trigonal ordered W0.375Mo0.625N (space group P-3m1) (external pressure of 3 GPa) was studied in DFT-r2SCAN, where its mean density of states in a window of roughly ±0.4 eV centred on EF equals 0.351 states/eV per atom.
Within PBE+D3(BJ), a sheet of Sb2Te3 (+1.5% biaxial strain in its plane) is found to have a strain energy Es of 3.291 meV per atom and an average in-plane stress (tensile positive) of 1.131 N/m.
trigonal Zn6SSe4Te (space group P3m1) was studied in HSE03, where its calculated minimum direct band gap equals 1.130 eV.
Ta3WMo4N4 (space group P4mm) was studied in PET-MAD-S 1.6 (machine-learned potential), where its lowest optical phonon frequency at Γ (imaginary shown as negative) equals 57.87 cm^-1.
Within PET-OMat-S (machine-learned potential), tetragonal AuHf2 (space group I4/mmm) ((001) in-plane biaxial strain of +3%) (remark: without LO-TO splitting) is found to have a maximum zone-center phonon frequency (no LO-TO splitting) of 159 cm^-1.
Within DFT-PBEsol, rhombohedral ordered Sc0.8In0.2N (space group R-3m) (shear strain of +2.25% between the [0001] and [1-100] directions) is found to have a hole conductivity effective mass (directional harmonic mean) of 0.384 m_e, a strain energy Es of 2.197 meV per atom and a tangential stress of 2.728 GPa.
Within DFT-PBEsol, Fe5Co2Pd2Mn (space group Amm2) is found to have a mean density of states in a window of roughly ±0.2 eV centred on EF of 0.967 states/eV per atom, a spin polarization around the Fermi energy of -20.07 % and a largest local magnetic moment (spin contribution) of 2.791 μB.
cubic zirconium monoxide was studied in PET-OMat-S (machine-learned potential), where its mean atomic volume equals 12.2 Å^3/atom. In the lab, it shows a volume of 12.33 Å³/atom (diffraction).
omega-phase titanium was studied in DFT-PBEsol, where its mean atomic volume equals 16.5 Å^3/atom. Experimentally, Ti (P63/mmc) has a volume of 17.66 Å³/atom (diffraction).
Within PBE+U, monoclinic TaGaMnO5 (space group C2/c) is found to have a net magnetic moment μ of 0.00 μB per atom.
FeB-type TiSi (space group Pnma) was studied in DFT-PBE (remark: without LO-TO splitting), where its maximum zone-center phonon frequency (no LO-TO splitting) equals 449 cm^-1.
Within PET-OMAD-S (machine-learned potential), orthorhombic Nb6BC3 (space group Amm2) is found to have a mean atomic volume of 11.9 Å^3/atom.